DFT results

* Zr4C2SeS (space group No. 164), m/n superlattice, m = 2, n = 2: DFT-PBEsol energy of formation -1.43 eV/atom
* B2CTe, isolated sheet, bilayer, parallel stacking, B over B: DFT (LDA) (remark: doubtful) work function 3.23 eV
* HfWN2 (space group No. 164): DFT-PBE energy of formation -0.77 eV/atom
* WMoSeSTe2 (space group P3m1), 1 + 1 superlattice: PBE+D3(BJ) density 8.476 g/cm³, mean distance to the nearest neighbour 2.560 Å, lattice constant a 3.353 Å, lattice constant c 13.00 Å, mean distance from Se to its 3 nearest neighbours 2.539 Å, mean distance from S to its 3 nearest neighbours 2.426 Å
* Co2Ni2SiGe3 (space group No. 6), m/n superlattice, m = 1, n = 1: DFT-PBE energy of formation -0.33 eV/atom
* Mg3Sb2As2P2 (space group No. 111), m/n superlattice, m = 2, n = 2: vdW-DF-cx density of states within about 0.4 eV of the Fermi level 0.267 states/eV per atom
* TiSSe, isolated sheet: PBE+D3(BJ) energy of formation -1.17 eV/atom
* Ti2NiCu (space group No. 129): BLYP density of states within about 0.4 eV of the Fermi level 0.821 states/eV per atom
* rock-salt CsCl: PET-OMAD-S (machine-learned potential) energy of formation -2.01 eV/atom; vs measured: CsCl (Pm-3m): formation enthalpy -443.1 kJ/mol (298.15 K, evaluated thermochemical data)
* Sb2Se2Te, isolated sheet: DFT (r2SCAN) (remark: doubtful) ionization energy 5.06 eV
* Bi2ScAlO6 (space group R3m), 1 + 1 superlattice: DFT (r2SCAN) hole mass (harmonic mean over directions) 1.536 m_e
* Ag4TiSe4 (space group No. 121): DFT-PBEsol mean electron mass 0.58 m_e
* chalcopyrite AgInTe2: DFT (r2SCAN) energy of formation -0.37 eV/atom; vs measured: formation enthalpy -115.1 kJ/mol (powder, 298 K, solid-state EMF at 420-489 K)
* ZrSSe, isolated sheet, parallel-stacked bilayer, S on top of Zr: DFT (LDA) (remark: doubtful) ionization energy 5.94 eV
* Zn4S2TeSe (space group No. 115), m/n superlattice, m = 1, n = 1: Stillinger-Weber (force field) volume 23.0 Å³/atom
* In2AlGaAs4 (space group No. 6), m/n superlattice, m = 2, n = 2: DFT (r2SCAN) volume 25.5 Å³/atom